Calculated properties

trirutile Ta2VO6
functional: mBEEF
remark: not the ground state
mean atomic volume: 12 Å³/atom
experiment: volume = 11.05 Å³/atom (diffraction)

Rh3Zn2Sb (P-3m1), uniaxial [11-20] strain of -2.4%
functional: r²SCAN
remark: doubtful: the k-mesh, or the interpolation on it, may be too coarse
E_strain: -1.041 meV/atom
applied uniaxial stress (σ > 0 for tension): -0.588 GPa

Lu2TeS (R-3m)
functional: LDA (VWN)
DOS within ~0.2 eV of EF: 0.354 states/eV per atom
Fermi velocity averaged over the Fermi surface: 3.876 10⁵ m/s

Cs2Li4UO6 (P-3m1)
functional: HSE06
calculated Eg: 4.1 eV

GaSCl (Amm2), -0.75% equibiaxial strain in (001)
functional: HSE06+D3
calculated minimum direct band gap: 4.242 eV
hole effective mass (harmonic mean over directions): 1.827 mₑ
E_strain: 1.331 meV/atom
mean in-plane stress (negative in compression): -0.510 GPa

Ba3Zn2O5 (Immm)
functional: r²SCAN
ρ: 6.132 g cm⁻³
average distance from each atom to its closest neighbor: 2.231 angstrom
length of lattice vector a: 3.728 angstrom
lattice parameter b: 4.226 angstrom
cell length c: 21.41 angstrom
average Zn-site bond length (4 nearest neighbors): 2.055 angstrom

Sr2ZnPSb (Cmc21), at 4 gigapascals
functional: PBEsol
strong optical absorption onset E_onset at 10 μm⁻¹: 1.611 eV
R(589 nm): 40.88 %
refractive index at 589 nm: 4.203
k (589 nm): 1.169
refractive index at 193 nm: 1.263
k (193 nm): 1.923

antifluorite Mg2Ge, uniaxial [001] strain of +1%
functional: HSE06
calculated minimum direct band gap: 1.705 eV
median ħω of optical transitions: 3.418 eV
E_strain: 0.734 meV/atom
applied uniaxial stress (σ > 0 for tension): 1.123 GPa
experiment: unstrained Mg2Ge (fluorite, Fm-3m): smallest direct gap = 1.6 eV (Γ15 to Γ1 transition, from optical spectra)

Co3Pd (P-6m2)
functional: BEEF-vdW
DOS within ~0.2 eV of EF: 1.051 states/eV per atom
Fermi velocity averaged over the Fermi surface: 2.813 10⁵ m/s
near-EF spin polarization: -72.41 %
maximum site-projected spin moment: 1.815 Bohr magnetons

Ga4BSbAs4 (Imm2)
functional: evGW0@r2SCAN
calculated Eg: 0.8 eV

PbFCl-type LaSF
functional: G0W0+BSE
R(589 nm): 16.21 %
refractive index at 589 nm: 2.348
experiment: refractive index = 2.06 (at 589 nm, middle principal value)

HfOI2 (R3m)
functional: r2SCAN+D3(BJ)
strong optical absorption onset E_onset at 10 μm⁻¹: 2.976 eV
R(589 nm): 23.66 %
refractive index at 589 nm: 2.889
k (589 nm): 0.120
refractive index at 193 nm: 2.126
k (193 nm): 1.352

Hf6CuTeSe (P-6)
functional: SevenNet-l3i5 (machine-learned potential)
remark: without LO-TO splitting
highest phonon wavenumber at q = 0 (without LO–TO splitting): 205 cm-1

SrCaMgPAs (Cmc21)
functional: HSE06
calculated minimum direct band gap: 2.049 eV

W2Nb2CN (P3m1)
functional: MS2
remark: doubtful: it includes the strain energy of another functional's geometry
enthalpy of formation: -0.3 eV/atom

Ti4Mn3Fe (I4/mmm), +1.6% uniaxial strain along [001]
functional: SevenNet-0 (machine-learned potential)
mean atomic volume: 13 Å³/atom

Cs2ScCl5 (P4/mmm)
functional: HSE06
enthalpy of formation: -2.3 eV/atom

Rh10SnGe5 (Pm)
functional: PBEsol
mean atomic volume: 14 Å³/atom

SrTiH4 (R-3m)
functional: vdW-DF-cx
mean atomic volume: 10 Å³/atom

Ag12In3Au (Im-3m)
functional: TM
calculated Eg: 0.0 eV

Nb3Mn5Co3Zn (P3m1)
functional: AM05
remark: doubtful: it includes the strain energy of another functional's geometry
enthalpy of formation: -0.2 eV/atom

Mg2WN3 (C2/c)
functional: r²SCAN
enthalpy of formation: -0.9 eV/atom

V2MoGe2 (P4/mbm), -1% equibiaxial strain in (110)
functional: PBEsol
mean atomic volume: 14 Å³/atom

Cd2WNbN4 (P-6m2), at 10 gigapascals
functional: r²SCAN
mean atomic volume: 11 Å³/atom